Computed values

compound	space group	system	functional	result	measured
LiNbO3-type lithium metatantalate	-	-	DFT (LDA)	computed Eg (direct) 3.810 eV	smallest direct gap = 4.9 eV (298 K)
Si3CGe2 (100)	Imm2	5.4 Å film	DFT-PBEsol	workfunction 5.00 eV	-
CdS	-	(11-20) film, about 8 Å thick, with Se for the outermost S	BLYP	conduction band minimum below the vacuum level 3.88 eV	-
wurtzite zinc telluride (11-20)	P63mc	6.5 Å film	DFT-PBEsol	conduction band minimum below the vacuum level 3.52 eV	ZnTe (cubic, F-43m): electron affinity = 3.5 eV
ordered In0.5Ga0.5S0.5Se0.5	R3m	ultrathin sheet, 1 layer	PBE+D3(BJ)	computed electronic band gap 1.88 eV	-
ordered Ta0.5Nb0.5C	R-3m	-	DFT-PBE	unit-cell parameter a 3.169 Å; c 31.04 Å	-
cubic aluminum monophosphide	-	-	DFT (LDA)	computed electronic band gap 1.46 eV	band gap = 2.5 eV
hexagonal Ti3Sn (0001)	-	4.7 Å film	DFT-PBEsol	average nearest-neighbor distance 2.724 Å; vertical distance between the film's topmost and bottommost nuclei 2.966 Å; closest atom–atom distance 2.646 Å	-